Simulation summary

| formula | symmetry | case | method | calculated Eg [eV] | measured |
|---|---|---|---|---|---|
| HfSiCSn | R3m | - | HSE06 | 0.00 | - |
| MgCu2SiSeTe3 | Cm | - | r2SCAN50 | 3.90 | - |
| CrGaV2O8 | C2/m | - | HSE06 | 3.98 | - |
| YZn2Ga2 | I4/mmm | - | r2SCAN | 0.00 | - |
| K2ZnPbO4 | P2/m | - | mBJ | 2.63 | - |
| Sc3ZnIn2 | P4/mmm | - | WC | 0.00 | - |
| ordered Ge0.75Si0.25 | P-4m2 | - | M06-SX | 0.96 | - |
| Ta2RuCu | Cmmm | - | HSE06 | 0.00 | - |
| ZrSn2S4Se2 | P3m1 | +1.5% [11-20] uniaxial strain | DD-RSH-CAM | 1.49 | - |
| TlSbF4 | C2 | - | r2SCAN | 4.41 | - |
| Zn2SeS | P-4m2 | 4 + 4 superlattice | HSE06 | 2.70 | - |
| LiMg | P-6m2 | - | HSE06 | 0.00 | - |
| RbInSe | Cmcm | uniaxial ε_[010] = +2%, ε⊥ = 0 | r2SCANh | 0.52 | - |
| discandium carbide (Sc2C) | P-3m1 | (0001) biaxial strain, ε∥ = +1%, ε⊥ = 0 | r2SCAN | 0.00 | - |
| Mo3Rh | Pm-3n | on the lattice of Nb3Rh | HSE06 | 0.00 | - |
| In2SeS | Cm | +2% uniaxial strain along [010], other dimensions held | HSE06+D3(BJ) | 1.87 | - |
| zinc telluride (ZnTe) | R3m | - | PBEsol | 1.26 | ZnTe (F-43m): band gap = 2.39 eV (2 K) |
| CaGaAlSe2S2 | P2_1 | -0.8% biaxial strain parallel to (010) | r2SCAN+D3(BJ)-ATM | 1.65 | - |
| Zr2Ta2C3Si | Imm2 | - | PBEsol | 0.00 | - |
| ZrPt2Zn | Fm-3m | - | HSEsol | 0.00 | - |
| MgPtSi | F-43m | - | HSE06 | 0.00 | MgPtSi (phase not stated): band gap = 0 eV (a metal, no gap) |
| TiZr2Pt | Ama2 | constrained to the TiNb2Pt lattice | PBEsol | 0.00 | - |
| ordered CdS0.4Se0.2Te0.4 | I-4m2 | - | HSE06 | 1.30 | - |
| Pt9Al2Sn | P-3m1 | - | HISS | 0.00 | - |